First-principles data

DFT-PBE gives RuIrGeSi (P4mm) (-0.5% biaxial strain in the (001) plane) a computed band gap of 0.0 eV.

Experiment gives GaAl3O6 (alloy, R-3c) a band gap of 7.88 eV (film, XPS energy-loss onset). DFT-PBEsol predicts that GaAl$_{3}$O$_{6}$ (Cm) (+2.4% shear strain between [100] and [010]) has a computed band gap of 3.7 eV.

DFT (LDA) gives NbNBr (P$\bar{3}$m1) a computed band gap of 0.0 eV.

DFT-PBEsol predicts that CsRbSn$_{2}$Cl$_{6}$ (P4/mmm) (at 2 GPa) (remark: doubtful: the gap is so narrow that the bands may be crossed or inverted) has a computed band gap of 0.1 eV.

In experiments on GeSe (Pnma), the band gap is 1.16 eV (orthorhombic). DFT-HSE06 gives orthorhombic germanium selenide a computed band gap of 1.4 eV.

As measured, MgZn3O4 (alloy, P63mc) has a band gap of 3.83 eV (film, optical absorption). DFT-HSE06 gives MgZn3O4 (P4/mmm) a computed band gap of 3.1 eV.

MS2 predicts that AuPd (P4/mmm) (on the lattice of AuCu) has a computed band gap of 0.0 eV.

HSE06@PBE gives CsInCl2 (Cmcm) (+1.5% shear strain between [100] and [001]) a computed band gap of 2.7 eV.